Computed values

- Ag2Zn2AlGaSe6 [P1], -3% uniaxial strain along [010]: r2SCAN V/N 23.9 Å3/atom
- CsScS2 [P63/mmc, #194]: r2SCAN+D3(BJ)+SOC formation energy from the elements -2.08 eV per atom
- TiTa2Fe3 [P4/mmm, #123]: PBEsol V/N 13.4 Å3/atom
- Ag5Li3 [P4/mmm, #123], at 12 gigapascals: r2SCAN ρ 8.025 g/cm3, mean nearest-neighbour (NN) spacing 2.647 Å, distance from lithium to the closest atom in its first coordination shell 2.539 Å, distance from lithium to the furthest atom in its first coordination sphere 2.873 Å, (V − V0)/V0 -17.56 %
- Ca3Ga3Si2SbO14 [P321, #150], under biaxial strain of -1.5% in the (0001) plane: r2SCAN strain energy per atom 3.879 meV atom⁻¹, mean biaxial stress (tension positive) -3.057 GPa
- ScZnBi [I4/mmm, #139]: r2SCAN formation energy from the elements -0.37 eV per atom
- KP6 [Pm-3m, #221]: HSE06 formation energy from the elements 0.52 eV per atom
- SrNa2S2 [I4/mmm, #139]: PBEsol CBM effective mass 0.24 m_e
- γ-Ba4Ta2O9 [P63/m, #176], at 4 gigapascals: MACE-MPA-0+D3(BJ) (machine-learned potential) V/N 17.2 Å3/atom; vs measured: Ba4Ta2O9 (P63/m) at ambient pressure: volume = 17.83 Å³/atom (diffraction)
- LiICl2 [P63/mmc, #194], at 2 gigapascals: WC threshold energy for strong absorption (10 per micrometer) 3.273 eV, R(589 nm) 17.15 %, 589 nm refractive index 2.411, extinction coefficient k at 589 nm 0.070, 193 nm refractive index 1.638, extinction coefficient k at 193 nm 0.256
- L12-ordered CrPt3: r2SCAN cell parameter a 3.896 Å, ρ 17.89 g/cm3, mean nearest-neighbour (NN) spacing 2.755 Å; vs measured: a = 3.874 Å (quoted Cr-Cr distance along the cube edge)
- Mo2CrS2Se4 [P3m1, #156]: HSE06 (remark: not the ground state; doubtful: it includes the strain energy of another functional's geometry) formation energy from the elements -0.52 eV per atom
- HfCrAl6 [P4/mmm, #123]: PBEsol formation energy from the elements -0.26 eV per atom
- rock-salt BeO: GW (G0W0@PBE) calculated energy band gap 10.85 eV; vs measured: BeO (P63mc): band gap = 10.6 eV
- NiCo2Ge2 [P4/mbm, #127], at 10 gigapascals: LDA N(E) within ~0.2 eV of EF 0.654 states/eV per atom
- Ag6HgGa [P4/mmm, #123]: PET-MAD-S 1.6 (machine-learned potential) softest optical mode frequency at q = 0 (negative if unstable) 61.53 1/cm